Nb$_2$Zr$_2$HfO$_{10}$ (R-3m, rhombohedral) (+2% biaxial strain in the (0001) plane) was studied in SevenNet-0 (machine-learned potential), where its average volume per atom equals 11.1 A^3/atom. Within CHGNet 0.3.0 (machine-learned potential), AgSbHf2O6 (R3) is found to have an average volume per atom of 15.2 A^3/atom. Within PET-OMat-S (machine-learned potential), Hf$_2$ZrSiO$_8$ (P3m1, trigonal) (at 8 GPa) is found to have an average volume per atom of 24.7 A^3/atom. CuBi (P6$_3$/mmc, hexagonal) was studied in PET-OMat-S (machine-learned potential), where its average volume per atom equals 21.8 A^3/atom. Within LDA, TiZrN$_2$ (P-6m2, hexagonal) (+1.5% biaxial strain in the (0001) plane) is found to have an average volume per atom of 10.6 A^3/atom. 1T-PtSe$_2$ (P-3m1, trigonal) (+1% biaxial strain in the (0001) plane) was studied in PBE+D3(BJ), where its average volume per atom equals 19.9 A^3/atom. When unstrained PtSe2 (P-3m1) is measured, the volume is 20.18 Å³/atom (diffraction). AlInSb$_2$ (P-4m2, tetragonal) (-1.5% biaxial strain in the (001) plane) was studied in MACE-MPA-0 (machine-learned potential), where its average volume per atom equals 32.4 A^3/atom. Ni$_3$CoSi$_8$ (Pm-3m, cubic) (-0.5% biaxial strain in the (001) plane) was studied in SevenNet-0 (machine-learned potential), where its average volume per atom equals 13.2 A^3/atom. Within PET-OMat-S (machine-learned potential), AlGe$_2$TaO$_6$ (Fm-3m, cubic) (at 8 GPa) is found to have an average volume per atom of 11.1 A^3/atom. NbInO$_4$ (Cmmm, orthorhombic) was studied in r2SCAN, where its average volume per atom equals 12.4 A^3/atom. In the lab, NbInO4 (P2/c) shows a volume of 11.96 Å³/atom (diffraction). Pd (Fm-3m, cubic) was studied in EAM (force field), where its average volume per atom equals 14.7 A^3/atom. In experiments on it, the volume is 14.71 Å³/atom (diffraction). Within PBE+U, Cr$_4$Tl$_2$O$_9$ (P-3c1, trigonal) is found to have an average volume per atom of 11.8 A^3/atom. Within PBEsol, NbBiNa$_2$O$_6$ (R3, rhombohedral) is found to have an average volume per atom of 12.4 A^3/atom. Within AM05, In3Al2BN6 (Cm) is found to have an average volume per atom of 12.1 A^3/atom. Within PET-OMat-S (machine-learned potential), Ge$_3$Si$_5$C$_5$Sn$_3$ (R3m, rhombohedral) (+1.5% biaxial strain in the (0001) plane) is found to have an average volume per atom of 17.0 A^3/atom. hexagonal GeSb4Te7 (P-3m1) was studied in rev-vdW-DF2, where its average volume per atom equals 31.6 A^3/atom. Within PBE, CdSnO3 (R32) (-3% biaxial strain in the (11-20) plane) is found to have an average volume per atom of 12.9 A^3/atom. Al$_5$CoW$_2$ (P4/mmm, tetragonal) was studied in MACE-MPA-0 (machine-learned potential), where its average volume per atom equals 14.2 A^3/atom. Ti3Mo3SiGe2 (P-62m) was studied in revPBE, where its average volume per atom equals 15.8 A^3/atom. Zr$_2$HfO$_6$ (C2, monoclinic) was studied in PET-OMat-S (machine-learned potential), where its average volume per atom equals 25.4 A^3/atom. Within r2SCAN, thortveitite-type Mg$_2$As$_2$O$_7$ (C2/m, monoclinic) (-2% uniaxial strain along [100]) is found to have an average volume per atom of 11.7 A^3/atom. When unstrained Mg2As2O7 (C2/m) is measured, the volume is 11.77 Å³/atom (diffraction). Within PW91, NbMoRu6 (P4/mmm) (+3% biaxial strain in the (001) plane) is found to have an average volume per atom of 15.0 A^3/atom. Within rigid-ion Morse (force field), α-Al$_2$O$_3$ (R-3c, rhombohedral) is found to have an average volume per atom of 8.3 A^3/atom. Measurements on it find a volume of 8.50 Å³/atom (diffraction). Co$_3$Mn (Pmmm, orthorhombic) was studied in MEAM (force field), where its average volume per atom equals 11.2 A^3/atom.